1. NiPd9Cu2 (space group P4/mmm): DFT (r2SCAN) Ni 3d contribution to N(EF) in states per eV per Ni atom 0.89, Pd 4d contribution to N(EF) in states per eV per Pd atom 1.14, Cu 3d contribution to N(EF) in states per eV per Cu atom 0.16
2. Ba2Pt4InGe3 (space group P-4m2): DFT (r2SCAN) main component Vzz of the EFG tensor at In -0.54 ×10²¹ V/m²
3. Pbca PdSe2(001) on top of P4/nmm PrSF(001): r²SCAN+rVV10 with HSE06 band edges (remark: 4f levels left out; this method missed its lab check) conduction-band offset (film minus the substrate) 0.02 eV
4. InSbSe (space group Cm): r²SCAN+rVV10 one-dimensional r.m.s. amplitude of vibration of indium atoms at 0 K 0.044 Å, one-dimensional r.m.s. amplitude of vibration of antimony atoms at 0 K 0.041 Å, one-dimensional r.m.s. amplitude of vibration of selenium atoms at 0 K 0.048 Å
5. double perovskite Sr2MgWO6 (space group I4/m), at 300 K: DFT (r2SCAN) heat-carrier mean free path (median) 1.4 nm, median group velocity of heat-carrying phonons 2.3 km s⁻¹, thermal-conductivity-weighted median phonon lifetime 0.65 ps
6. SrRuO3 (space group R-3c): DFT (r2SCAN) spin-wave stiffness 504 meV Å², micromagnetic exchange stiffness 6.6 pJ/m [observed: SrRuO3 (Pnma): spin stiffness 94.2 meV Å² (at 10 K, by inelastic neutron scattering, on coaligned single crystals)]
7. LaAuPb (space group P63/mmc), 197Au Mössbauer spectrum: DFT (r2SCAN) Au Mössbauer ΔEQ 2.77 mm/s, main component Vzz of the EFG tensor at Au 26.1 ×10²¹ V/m², EFG asymmetry (Au) 0.00
8. NiPd2Te2 (space group Ibam): DFT (r2SCAN) hyperbolic bandwidth 0.00 eV
9. Fe2Rh5Sn (space group Pbam): r²SCAN + spin-orbit coupling E_MCA 0.19 meV per magnetic atom, anisotropy field 1.4 T
10. SrIrPdGaSn (space group P4/nmm): DFT (r2SCAN) main component Vzz of the EFG tensor at Ir -5.66 ×10²¹ V/m², EFG asymmetry (Ir) 0.00
11. SrCrIrP2 (space group I-4m2): r²SCAN + spin-orbit coupling chromium orbital moment m_orb for S ∥ c 0.046 μB, iridium orbital moment m_orb for S ∥ c 0.042 μB, phosphorus orbital moment m_orb for S ∥ c 0.003 μB, orbital contribution to the Ir magnetic moment with spins oriented along the a axis 0.000 μB
12. BaHf2O5 (space group C2/m), substitutional K impurity at the Ba site (K_{Ba}), site 2a at 0 0 0, in the growth that favours it most: r²SCAN with HSE06 band edges (remark: further charges may be stable) defect formation energy ΔHD,q (q = 0, EF = EV) 0.75 eV
13. PdF4 (space group Fdd2), interstitial Cu, in equilibrium with the phases into which the crystal would decompose: r²SCAN with HSE06 band edges (remark: further charges may be stable) defect formation energy ΔHD,q (q = +1, EF = EV) 0.27 eV
14. CaB4O6F2 (space group P-1), at 300 K: DFT (r2SCAN) median lifetime of the phonons responsible for heat conduction along the hardest heat-flow direction 2.9 ps
15. BaTi5O11 (space group P21/c): DFT (r2SCAN) electron polaron mass 10 m0, effective mass of the hole polaron 9.0 m0
16. VCrPd (space group P4/nmm): r²SCAN + spin-orbit coupling MAE per unit volume -0.23 MJ/m³, E_MCA -0.030 meV per magnetic atom